formula, symmetry, system, measured, theory, remark, result
trigonal Co2CCl2, "P-3m1, trigonal", -, -, DFT-LDA, -, cell volume per atom 12.7 Å³ per atom
C14 Laves phase Be2Cr, -, -2.4% (10-10) biaxial strain, -, MACE-MPA-0 (machine-learned potential), -, cell volume per atom 8.4 Å³ per atom
NiAs-type platinum monobismuthide, -, -, -, PBEsol+SOC, -, DOS within ~0.2 eV of EF 0.482 states/eV per atom; Fermi-surface average of vF 8.114 10⁵ m/s
rhombohedral Al5B2N7, "R3m, rhombohedral", -, -, PET-OMat-S (machine-learned potential), -, cell volume per atom 9.4 Å³ per atom
trigonal SiH, "P-3m1, trigonal", -2% (0001) biaxial strain, -, rev-vdW-DF2, -, effective mass of electrons 0.30 m_e
tetragonal Ba2RuNbO6, "P4/mmm, tetragonal", "ε_[110] = +3%, uniaxial", -, CHGNet 0.3.0 (machine-learned potential), -, cell volume per atom 14.1 Å³ per atom
B20 NiSi, P213, -, -, vdW-DF-C09, -, DOS within ~0.2 eV of EF 0.331 states/eV per atom
cubic Sr2CrPbO6, "Fm-3m, cubic", -, -, DFT (PBEsol), -, formation energy from the elements -2.06 eV per atom
orthorhombic HfSnS4, "Cmmm, orthorhombic", "ε_[100] = +1.5%, uniaxial", -, rev-vdW-DF2, -, DOS within ~0.2 eV of EF 0.069 states/eV per atom
hexagonal Bi2GaTlO6, "P-6m2, hexagonal", -, -, PBE0@PBE, -, calculated energy gap 2.76 eV
PbFCl-type SrFBr, -, -, -, r2SCAN meta-GGA, doubtful, direction-averaged hole mass mh (harmonic mean) 1.295 m_e
tetragonal Sr2HfNbO6, "P4/mmm, tetragonal", -, -, rSCAN, -, cell volume per atom 13.6 Å³ per atom
hcp osmium, -, -, volume = 13.99 Å³/atom (diffraction), MACE-MPA-0 (machine-learned potential), -, cell volume per atom 14.2 Å³ per atom
monoclinic HfZrV2S8, "P2/m, monoclinic", under +4.5% shear between [010] and [100], -, PBE+D3(BJ), -, DOS within ~0.4 eV of EF 0.490 states/eV per atom; spin polarisation of the electronic states near the Fermi level 67.76 %; largest atomic spin magnetic moment 1.056 μ_B; strain energy 6.521 meV/atom; τ_shear 2.480 GPa
cubic BaSrZrSnO6, "F-43m, cubic", -, -, DFT (PBE), -, cell volume per atom 14.8 Å³ per atom
Ba2SrSn3O9, P4/mmm, -, -, DFT (PBE), -, density 6.617 g cm⁻³; average nearest-neighbor distance 2.246 angstrom; unit-cell edge length a 4.163 angstrom; lattice parameter c 12.49 angstrom; average distance from the Sn site to its first coordination shell 2.079 angstrom